HSE run on TiRhAs (F-43m), +1% uniaxial strain along [111] finished: volume = 17 A^3/atom; vs expt.: unstrained TiRhAs (Pnma): volume 14.88 Å³/atom (diffraction)
HSE06+D3(BJ) run on SnClBr3 (Cc), on the lattice of PtClBr3 finished: theoretical energy gap = 2.5 eV
r²SCAN run on GaAl2In5N8 (Cm) finished: ω_max(Γ) of the simulation cell = 714.0 cm^-1, E_mix (ref. In5Al3N8 and In5Ga3N8, both Cm) = 0.759 meV/atom
HSE run on NiIr2W (I4/mmm) finished: volume = 14 A^3/atom